LDA predicts that cinnabar-type HgSe (+2.25% (0001) biaxial strain) has a volume of 24.5 Å³ per atom. When unstrained HgSe (F-43m) is measured, the volume is 27.98 Å³/atom (diffraction).
r2SCAN gives Al2BN3 [P63mc] (at a pressure of 4 GPa) a mean electron mass of 0.49 electron masses.